BEEF-vdW predicts that tetragonal Ga$_5$AgTa$_2$ (space group P4/mmm, No. 123) has a cell volume per atom of 17 Å3/atom.
PBEsol predicts that orthorhombic Rh$_3$Ru$_5$ (space group Amm2, No. 38) has a Debye temperature derived from elastic moduli of 513.0 K.
TASK predicts that tetragonal Al$_2$TeSe$_4$ (space group I4/m, No. 87) has a directionally averaged hole effective mass (harmonic mean) of 1.105 m0.
r2SCAN gives SrZrO3 (space group Pnma) (+2.25% shear strain between [010] and [100]) a ΔE vs. the undeformed cell of 2.062 meV atom⁻¹ and a shear stress τ of 2.114 GPa.
optB88-vdW predicts that tetragonal PdPtMg$_2$ (space group P4/mmm, No. 123) has a cell volume per atom of 16 Å3/atom.
BEEF-vdW predicts that Ta3Ni2 (space group I4/mmm) has a cell volume per atom of 15 Å3/atom.
PET-OMAD-S (machine-learned potential) predicts that cubic GaPtNb (space group F-43m, No. 216) (remark: without LO-TO splitting) has a highest phonon wavenumber at q = 0 (without LO–TO splitting) of 212 cm⁻¹.
TM gives trigonal In$_3$Pd$_2$ (space group P-3m1, No. 164) ((0001)-plane biaxial strain: -1.6%) a mean density of states in a window of roughly ±0.2 eV centred on E$_F$ of 0.275 states/eV per atom.
PBEsol predicts that monoclinic Ta$_4$CP (space group C2/m, No. 12) has a lowest zone-center optical phonon frequency (negative if imaginary) of 97.81 cm⁻¹.
rVV10 gives AuSbF6 (space group R-3) a calculated E$_{gap}$ of 0.2 eV.
SevenNet-0 (machine-learned potential) gives tetragonal GdOF (space group P4/nmm, No. 129) a formation enthalpy of -3.7 eV/atom. When GdOF (R-3m) is measured, the formation enthalpy is -1201 kJ/mol (powder, 298 K, oxide melt drop solution calorimetry).
HSE06 predicts that tetragonal CdTi$_2$ (space group I4/mmm, No. 139) (at the lattice parameters of Ti$_2$Ir) has a lowest zone-center optical phonon frequency (negative if imaginary) of 221.0 cm⁻¹.
PBEsol+D3(BJ) gives CsBe4P2As (space group P4/mmm) a formation enthalpy of -0.3 eV/atom.
N12 predicts that L10 CuPd (remark: without LO-TO splitting) has a highest phonon wavenumber at q = 0 (without LO–TO splitting) of 215 cm⁻¹.
LDA gives WV2SiC4 (space group P3m1) (remark: doubtful: it includes the strain energy of another functional's geometry) a formation enthalpy of 0.2 eV/atom.
MACE-MPA-0 (machine-learned potential) gives orthorhombic In$_2$AlCo$_6$Hf$_3$ (space group Immm, No. 71) a bulk elastic modulus of 168 GPa.
r2SCAN+D3(BJ) gives trigonal PtSnZrS$_6$ (space group P3m1, No. 156) a unit cell dimension a of 3.620 Å, a lattice parameter c of 16.95 Å, a D$_{calc}$ of 5.158 g/cc, an average nearest-neighbor distance ⟨d$_{NN}$⟩ of 2.505 Å, a minimum distance from Pt to its nearest neighbors of 2.403 Å and a longest center-to-vertex distance in the Pt coordination polyhedron of 2.404 Å.
HSE06 predicts that trigonal BiCs$_2$F$_6$ (space group P-3m1, No. 164) has a calculated E$_{gap}$ of 0.0 eV.
r2SCAN+SOC gives tetragonal WV$_4$ (space group I4/m, No. 87) a cell volume per atom of 14 Å3/atom.
r2SCAN predicts that rhombohedral BeHgCd$_2$S$_4$ (space group R3m, No. 160) has a cell volume per atom of 23 Å3/atom.
rev-vdW-DF2 predicts that monoclinic SnSTe (space group C2/m, No. 12) (+1.6% equibiaxial strain in (100), other strain components zero) (remark: without LO-TO splitting) has a highest phonon wavenumber at q = 0 (without LO–TO splitting) of 253 cm⁻¹.
HISS+SOC predicts that monoclinic Al$_2$Li$_2$SSe$_3$ (space group C2, No. 5) has a calculated E$_{gap}$ of 4.3 eV.
PET-OMat-S (machine-learned potential) gives GeSi4C5 (space group Imm2) a Debye temperature derived from elastic moduli of 1003 K.
PET-MAD-S 1.6+D3(BJ) (machine-learned potential) gives monoclinic Li$_3$Fr$_2$IBr$_4$ (space group Cm, No. 8) a bulk elastic modulus of 17 GPa.